crystal; space group; case; observed; theory; calculated bandgap [eV]
cubic W6InSn; Pm-3, No. 200; -; -; LDA; 0.0
hexagonal Ta3Ir3Ge2Si; P-62m, No. 189; -; -; HSE; 0.0
cubic CdSnBi2; Fm-3m, No. 225; at p = 3 GPa; -; HSEsol; 0.0
Au4CdHgBr8; Amm2; on the lattice of Ag4CdHgBr8; -; GGA-PBEsol; 0.8
CdSnO3; R-3; on the lattice of MgSnO3; unstrained CdSnO3 (ilmenite, R-3): band gap = 3.07 eV; WC; 1.7
tetragonal MnFe2Ni; P4/mmm, No. 123; +1.6% biaxial strain in (001), no Poisson relaxation; -; HSE; 0.0
hexagonal diamond Si; -; under biaxial strain of -2.4% in the (11-20) plane; unstrained Si (4-layer polytype, P63/mmc): band gap = 1.2 eV (optical transmission); mBJ; 0.5
Sn2Te3; P1; -; -; GGA-PBEsol; 0.0
monoclinic WPtS2Se2; Cm, No. 8; -; -; HSE06+D3(BJ); 0.0
orthorhombic WCu5; Amm2, No. 38; -4.5% biaxial strain in (100), no Poisson relaxation; -; r²SCAN; 0.0
CdSiF6; R-3; -; -; DD-r²SCANH; 11.0
tetragonal Y2Ni3MnGe4; P-4m2, No. 115; under biaxial strain of -2.4% in the (001) plane; -; LDA; 0.0